Computed values

When Ru2Co2Cu2AlGa (P4mm) (2 + 2 superlattice) is calculated with GGA-PBEsol, the mean density of states in a window of roughly ±0.4 eV centred on EF is 1.098 states/eV per atom, the spin polarisation of the electronic states near the Fermi level is -33.64 % and the maximum spin magnetic moment on a single atom is 1.077 μB. When wurtzite aluminium nitride (P63mc, No. 186) is calculated with PET-MAD-S 1.6 (machine-learned potential), the compression modulus is 193 GPa. Measurements on AlN (P63mc) find a bulk modulus of 210 GPa (wurtzite, derived from measured elastic constants). When rhombohedral PbTlSeBr (R3m, No. 160) is calculated with MVS, the CBM effective mass is 0.44 m_e. When orthorhombic WIrCo2 (Amm2, No. 38) is calculated with r²SCAN, the ΔEf is -0.1 eV atom⁻¹. When marcasite-type osmium dinitride is calculated with r²SCAN, the mean atomic volume is 9 Å3/atom. When tetragonal RhAl2Cu2 (P4/m, No. 83) (SL with (m, n) = (1, 1)) is calculated with BEEF-vdW, the mean density of states in a window of roughly ±0.4 eV centred on EF is 0.394 states/eV per atom. We ran r²SCAN on post-perovskite magnesium metagermanate and found that its mean atomic volume is 9 Å3/atom. When MgGeO3 (C2/c) is measured, the volume is 10.88 Å³/atom (293 K, diffraction). We ran r²SCAN on InCrFBrCl (Pmmm) (3 + 3 superlattice) and found that its total magnetic moment per atom is 0.8 μ_B/atom. When monoclinic tin(II) selenide (P21/m, No. 11) is calculated with evGW0@r2SCAN, the calculated Eg is 0.5 eV. Measurements on SnSe (orthorhombic, Pnma) find a band gap of 0.9 eV. We ran PET-OMat-S (machine-learned potential) on tetragonal Rb2CaMgSb2 (P-4m2, No. 115) and found that its compression modulus is 19 GPa. We ran GGA-PBEsol on tetragonal TaWCo8Cu2 (P-4m2, No. 115) (SL with (m, n) = (1, 1)) and found that its mean atomic volume is 11 Å3/atom. When trigonal ordered Ta0.5Nb0.5S2 (P-3m1, No. 164) (SL with (m, n) = (1, 1)) is calculated with HSE12s, the calculated Eg is 0.0 eV. We ran LDA on Ag2SiTeSe2 (Cmc21) and found that its ΔEf is -0.1 eV atom⁻¹. We ran LDA on tetragonal Pd2AgGa (P4/mmm, No. 123) and found that its calculated Eg is 0.0 eV. We ran r²SCAN on monoclinic AgInSeS (Pm, No. 6) (SL with (m, n) = (1, 1)) and found that its ΔEf is -0.5 eV atom⁻¹. We ran GGA-PBEsol on NbCoSi (F-43m) and found that its ΔEf is -0.7 eV atom⁻¹. When monoclinic LaAuO2 (P2/c, No. 13) is calculated with HSE, the ΔEf is -2.3 eV atom⁻¹. We ran PET-MAD-S 1.6 (machine-learned potential) on orthorhombic HfTaSi (Ima2, No. 46) and found that its ΔEf is -0.7 eV atom⁻¹. We ran GGA-PBEsol on trigonal ordered Mg0.5Zn0.5Pd3Cu2 (P-3m1, No. 164) (SL with (m, n) = (2, 2)) and found that its mean atomic volume is 13 Å3/atom. When orthorhombic LaSO (Cmce, No. 64) is calculated with SevenNet-l3i5 (machine-learned potential), the ΔEf is -2.7 eV atom⁻¹. When a freestanding sheet of ordered InSe0.5S0.5 (bilayer, parallel stacking, S above a hollow site) is calculated with HSE06@PBE, the calculated lowest direct band-gap energy E_dir is 1.907 eV. We ran PET-MAD-S 1.6 (machine-learned potential) on MoWBC2 (Imm2) (1 + 1 superlattice) and found that its ΔEf is 0.3 eV atom⁻¹. We ran mTASK on tetragonal LaCo2BC (I4mm, No. 107) and found that its mean density of states in a window of roughly ±0.4 eV centred on EF is 0.326 states/eV per atom. We ran r²SCAN on MoWAg2CuAl3 (P4mm) (1 + 1 superlattice) and found that its ΔEf is 0.2 eV atom⁻¹. We ran GGA-PBEsol on monoclinic Mg2SiAl2 (P2/m, No. 10) and found that its ΔEf is 0.0 eV atom⁻¹. When Zr4IrCu (P4/mmm) is calculated with MACE-MPA-0 (machine-learned potential), the G_VRH is 51.06 GPa, the E_Hill is 137.2 GPa, the elastic stiffness coefficient c11 is 206.6 GPa, the elastic stiffness coefficient c12 is 113.5 GPa, the elastic stiffness coefficient c13 is 123.8 GPa and the elastic stiffness coefficient c33 is 182.6 GPa. When VSn (P6/mmm) is calculated with LAK, the calculated Eg is 0.0 eV. We ran GGA-PBEsol on orthorhombic InAu2Bi (Amm2, No. 38) and found that its mean density of states in a window of roughly ±0.4 eV centred on EF is 0.384 states/eV per atom. When trigonal ordered Cs2.5K0.5Sb0.5As0.5 (P3m1, No. 156) (SL with (m, n) = (2, 2)) is calculated with PET-OMat-S (machine-learned potential), the ΔEf is -0.3 eV atom⁻¹. When trigonal Mg2ZnAs2 (P3m1, No. 156) is calculated with HSE, the lowest photon energy hν with α ≥ 10 μm⁻¹ is 2.515 eV, the optical reflectance for 589 nm light is 33.53 %, the refractive index at 589 nm is 3.745, the optical extinction coefficient at a wavelength of 589 nm is 0.141, the refractive index at 193 nm is 1.386 and the optical extinction coefficient at a wavelength of 193 nm is 2.723. We ran TM on tetragonal TaNbPd (P4/mbm, No. 127) (SL with (m, n) = (1, 1)) (remark: doubtful: it includes the strain energy of another functional's geometry) and found that its ΔEf is -0.1 eV atom⁻¹. We ran PET-OMat-S (machine-learned potential) on tetragonal ordered TiFeIrAl0.5Ga0.5 (P-4m2, No. 115) (SL with (m, n) = (2, 2)) and found that its mean atomic volume is 13 Å3/atom.